Simulation summary

compound & symmetry & system & method & result & experimental value \\
\hline
wurtzite MgTe & P63mc & - & GGA-PBEsol & a-axis lattice constant 4.562 Å; lattice parameter c 7.414 Å; mass density 3.775 g cm⁻³; mean nearest-neighbour (NN) spacing 2.788 Å; closest atom–atom distance 2.788 Å & a = 4.54, c = 7.39 Å (wurtzite, 298 K), density 3.85 g/cm³ (wurtzite) \\
trirutile ZnSb2O6 & - & - & GGA-PBEsol & a-axis lattice constant 4.695 Å; lattice parameter c 9.341 Å & a = 4.66, c = 9.24 Å (tetragonal) \\
Os4Al13 & P-1 & - & GGA-PBE & a-axis lattice constant 4.237 Å; length of lattice vector b 7.825 Å; lattice parameter c 9.113 Å & - \\
TiIrO4 & Cmmm & H substituting for O (next to 2 Ir and 1 Ti), 1 in 16 & r2SCAN meta-GGA & a-axis lattice constant 6.458 Å; length of lattice vector b 6.494 Å; lattice parameter c 3.020 Å; ⟨d⟩ from the doped site to its 3 NNs 1.944 Å; relative change in volume per atom -0.409 % & - \\
Zn5CdO6 & P3m1 & Ag_Zn (site 2 of 5), 1 in 20 & GGA-PBEsol & a-axis lattice constant 3.280 Å; lattice parameter c 16.15 Å; ⟨d⟩ from the doped site to its 4 NNs 2.203 Å; relative change in volume per atom 1.027 % & - \\
W2Ta & Fmmm & - & GGA-PBEsol & a-axis lattice constant 3.185 Å; length of lattice vector b 4.528 Å; lattice parameter c 13.51 Å; mass density 18.70 g cm⁻³; mean nearest-neighbour (NN) spacing 2.726 Å; closest atom–atom distance 2.706 Å & - \\
RuWN & P4/nmm & - & GGA-PBE & a-axis lattice constant 2.829 Å; lattice parameter c 8.766 Å & - \\
PtCoGeSi & Pm & Ga_Si (site 1 of 2), 12.5% Ga & GGA-PBE & a-axis lattice constant 5.390 Å; length of lattice vector b 3.508 Å; lattice parameter c 6.112 Å; ⟨d⟩ from the doped site to its 8 NNs 2.628 Å; relative change in volume per atom 0.651 % & - \\
Ba3P4 & Fdd2 & - & r2SCAN meta-GGA & a-axis lattice constant 14.94 Å; length of lattice vector b 18.33 Å; lattice parameter c 6.216 Å; mass density 4.183 g cm⁻³; mean nearest-neighbour (NN) spacing 2.653 Å; closest atom–atom distance 2.230 Å & a = 14.851, b = 18.236, c = 6.15 Å (on the paper's own axes) \\
In5CuNi6 & Pmm2 & - & GGA-PBEsol & a-axis lattice constant 4.227 Å; length of lattice vector b 5.145 Å; lattice parameter c 8.897 Å & - \\
IrRu & R-3m & Ni_Ru, 1 in 16 & r2SCAN meta-GGA & a-axis lattice constant 2.695 Å; lattice parameter c 13.22 Å; ⟨d⟩ from the doped site to its 12 NNs 2.690 Å; relative change in volume per atom -0.516 % & - \\
Al10WNb & P312 & - & GGA-PBE & a-axis lattice constant 4.953 Å; lattice parameter c 8.973 Å & - \\
WTaN2 & P-6m2 & - & GGA-PBE & a-axis lattice constant 2.910 Å; lattice parameter c 5.792 Å; mass density 15.35 g cm⁻³; mean nearest-neighbour (NN) spacing 2.212 Å; closest atom–atom distance 2.206 Å & - \\
W2VGe2Si4 & Fmmm & - & GGA-PBE & a-axis lattice constant 4.588 Å; length of lattice vector b 7.971 Å; lattice parameter c 13.81 Å; mass density 8.893 g cm⁻³; mean nearest-neighbour (NN) spacing 2.619 Å; closest atom–atom distance 2.601 Å & - \\
Sn2SSe & Pmn21 & Al substituting for Sn (next to 3 Se), 6.25% Al & rVV10 & a-axis lattice constant 4.108 Å; length of lattice vector b 11.91 Å; lattice parameter c 4.410 Å; ⟨d⟩ from the doped site to its 3 NNs 2.533 Å; relative change in volume per atom -1.789 % & - \\
GeSi5 & C2/m & As_Si (site 4 of 5), 3.33% As & GGA-PBEsol & a-axis lattice constant 14.33 Å; length of lattice vector b 3.873 Å; lattice parameter c 9.225 Å; ⟨d⟩ from the doped site to its 4 NNs 2.442 Å; relative change in volume per atom 0.167 % & - \\